## trigonal Ga4TeSeS2 (P3m1)
r2SCAN+D3(BJ) results
remark: doubtful: it includes the strain energy of another functional's geometry
formation energy per atom: -0.64 eV/atom

## orthorhombic VMnB4 (Pmmm), under biaxial strain of +2.4% in the (100) plane
PBE results
lattice parameter along the a axis: 2.973 Å
lattice parameter b: 3.077 Å
c-axis length: 5.283 Å
ρ: 5.123 g/cc
mean nearest-neighbour distance: 1.926 Å
smallest first-neighbour distance of manganese: 2.308 Å

## FeSi-type RuSi
PET-OMAD-S (machine-learned potential) results
remark: without LO-TO splitting
maximum zone-center phonon frequency (no LO-TO splitting): 434 cm⁻¹

## orthorhombic Cs2Pb2Cl3I3 (Pmmm)
PET-OMAD-S+D3(BJ) (machine-learned potential) results
remark: without LO-TO splitting
maximum zone-center phonon frequency (no LO-TO splitting): 159 cm⁻¹

## tetragonal InS (I4/mcm), uniaxial [110] strain of +1.5%
r2SCAN results
E(ε) − E(0): 0.500 meV per atom
uniaxial stress (+ tensile, − compressive): 0.433 GPa

## monoclinic MgZn2O3 (Cc)
HSE06@PBE results
computed band gap E_g: 3.18 eV
measured: MgZn2O3 (alloy, P63mc): band gap = 3.99 eV (film, optical transmission)

## cubic Mo4GaS8 (F-43m)
MACE-MPA-0 (machine-learned potential) results
formation energy per atom: -0.78 eV/atom

## ZrAgSiAs (P4/nmm)
PBEsol results
average DOS within approximately ±0.2 eV of the Fermi level: 0.222 states/eV per atom

## tetragonal Sc4GaN5 (I4/mmm)
PET-MAD-S 1.6+D3(BJ) (machine-learned potential) results
lowest ω_opt(Γ) (< 0 if imaginary): 38.58 cm⁻¹

## tetragonal Pb2WMoO8 (I-4)
PBE results
formation energy per atom: -1.90 eV/atom

## monoclinic Na2H2PCl (Pm)
PET-OMat-S (machine-learned potential) results
lowest ω_opt(Γ) (< 0 if imaginary): -2176 cm⁻¹

## orthorhombic AgThCuS3 (Cmcm)
r2SCAN results
remark: doubtful
m_e*: 1.22 m0

## orthorhombic Er2Mn3B6 (Cmmm)
PBE results
lattice parameter along the a axis: 7.415 Å
lattice parameter b: 8.949 Å
c-axis length: 3.542 Å

## wurtzite GaAs
Tersoff (force field) results
volume per atom: 22.6 A^3/atom
measured: GaAs (F-43m): volume = 22.59 Å³/atom (diffraction)

## monoclinic HfTi5C3N3 (Pm), under +1.5% shear between [001] and [010]
r2SCAN results
average DOS within approximately ±0.4 eV of the Fermi level: 0.306 states/eV per atom

## Al4PAs2Sb (Pmm2), +3% biaxial strain in the (001) plane, other dimensions held
LDA results
m_e*: 0.17 m0

## tetragonal Ba2TiSnO6 (P4/mmm), +2% strain along the [001] axis, no transverse cell relaxation
PBEsol results
computed band gap E_g: 2.33 eV

## tetragonal ScAgV2O6 (I-42m)
PBEsol results
average DOS within approximately ±0.2 eV of the Fermi level: 0.411 states/eV per atom
degree of spin polarisation around E_F: 73.41 %
max. atomic spin moment m_s: 0.958 μB

## orthorhombic InGa3P3Sb (Pmm2)
PW91 results
average DOS within approximately ±0.2 eV of the Fermi level: 0.019 states/eV per atom

## monoclinic In2Al5 (C2/m)
PBEsol results
average DOS within approximately ±0.2 eV of the Fermi level: 0.403 states/eV per atom

## monoclinic Au2P3 (C2/m), uniaxial [010] strain of -0.8%
PET-MAD-S 1.6 (machine-learned potential) results
E(ε) − E(0): 0.315 meV per atom
uniaxial stress (+ tensile, − compressive): -0.619 GPa

## tetragonal In5PAs4 (I-4m2), under biaxial strain of +4.5% in the (001) plane
PBE results
perpendicular strain ε_⊥ along the (001) normal: -4.944 %

## Mg2TiO4 (P4122), -1.5% biaxial strain in the (001) plane
LDA results
perpendicular strain ε_⊥ along the (001) normal: 1.790 %

## In4TeSe2S (Fmm2), -1% biaxial strain in the (001) plane
r2SCAN results
volume per atom: 28.8 A^3/atom